First-principles data

| Compound | Space group | Case | Functional | Remark | Result | observed |
|---|---|---|---|---|---|---|
| orthorhombic Ni4PdPtFe2 | Pmmm | -2% biaxial strain parallel to (001) | PBEsol | - | average volume per atom 11.7 Å3/atom | - |
| InAlN2 | I-42d | - | optB88-vdW | - | calculated bandgap energy 1.45 eV | Al0.5In0.5N (alloy, wurtzite, P63mc): optical gap = 2.56 eV (film, sputtered on sapphire, degenerate n-type 10^20-10^21 cm-3, Burstein-Moss shifted) |
| monoclinic VTiNb2O8 | Cm | - | HSE06 | - | net magnetization 0.17 μ_B/atom | - |
| orthorhombic PdNi2Co | Cmmm | - | LDA | - | calculated bandgap energy 0.00 eV | - |
| Nb3HfO8 | Immm | - | MACE-MPA-0 (machine-learned potential) | - | shear sound speed (polycrystalline) 3.484 km/s; Debye temperature from elastic constants 502.9 K | - |
| tetragonal Zn3SeTe2 | I-4m2 | +2.4% uniaxial deformation along [001], cell otherwise fixed | PBE0@PBE | - | calculated bandgap energy 2.55 eV | - |
| MoP | P-6m2 | -2.25% biaxial strain in the (0001) plane, other dimensions held | LDA | without LO-TO splitting | highest Γ-point phonon frequency 455 cm^-1 | unstrained MoP (P-6m2): highest zone-centre phonon = 409 cm⁻¹ (single crystal, Raman at room temperature) |
| MoSe2 | - | two-dimensional structure, lattice parameters set to MoS2 values | PBE | - | calculated E_g (direct) 1.896 eV | - |
| trigonal Al3P2As | P3m1 | +1.6% biaxial strain parallel to (0001) | LDA | - | calculated bandgap energy 1.28 eV | - |
| monoclinic VInP2Cl2 | Pm | -0.5% biaxial strain parallel to (100) | rev-vdW-DF2 | - | net magnetization 0.33 μ_B/atom | - |
| monoclinic In5Cu3 | Pm | - | PET-OMat-S (machine-learned potential) | - | E_form 0.07 eV/atom | - |
| InGa3S4 | P3m1 | - | PET-MAD-S 1.6+D3(BJ) (machine-learned potential) | - | average volume per atom 22.5 Å3/atom | - |
| PbWSe4 | P2/m | - | LDA (VWN) | - | near-Fermi-level density of states (DOS, window half-width ≈ 0.2 eV) 0.369 states/eV per atom | - |
| monoclinic GeSi5N8 | Pm | -1% biaxial strain parallel to (010) | PBEsol | - | directionally averaged hole effective mass (harmonic mean) 1.030 m_0; total energy per atom referenced to zero strain 3.667 meV per atom; average in-plane normal stress (+ tensile, − compressive) -5.340 GPa | - |
| B2 YAu | Pm-3m | - | PBE | - | average volume per atom 23.4 Å3/atom | volume = 22.54 Å³/atom (diffraction) |
| NbWTe4 | - | two-dimensional structure | RPBE | - | near-Fermi-level density of states (DOS, window half-width ≈ 0.2 eV) 0.634 states/eV per atom | - |